DFT results

compound  space group  observed  method  result
cubic RbSbO₃  Pn-3  -  r2SCAN+rVV10  net magnetization 0.0 μB per atom
monoclinic Y₂TlCsSe₄  P2/m  -  r2SCAN+rVV10  density 5.68 g/cc; atomization energy per atom 4.64 eV per atom
monoclinic Al₂Ge₂O₇  C2/c  volume = 11.39 Å³/atom (diffraction)  DFT-r2SCAN  average volume per atom 11 Å³ per atom
cubic Rb₂PoF₆  Fm-3m  -  PBE0  ΔHf -2.5 eV per atom
hexagonal OsMg₂Si  P6₃/mmc  -  DFT-r2SCAN  average volume per atom 17 Å³ per atom
Cs2NaGaAs2  Ibam  -  DFT-PBE  theoretical smallest direct gap 0.90 eV
rhombohedral FeNaCs₂Cl₆  R3m  FeNaCs2Cl6 (Fm-3m): ordered moment = 3.4 μB (for Fe, 1.5 K, neutron powder diffraction)  r2SCAN+U+rVV10  maximum magnetic moment on an individual atom 4.00 μB; μ0M 0.00 T; E(lowest non-FM order) − E(FM) -70.3 meV per magnetic atom
rhombohedral Zr₂CuKS₄  R-3m  -  DFT-r2SCAN  net magnetization 0.0 μB per atom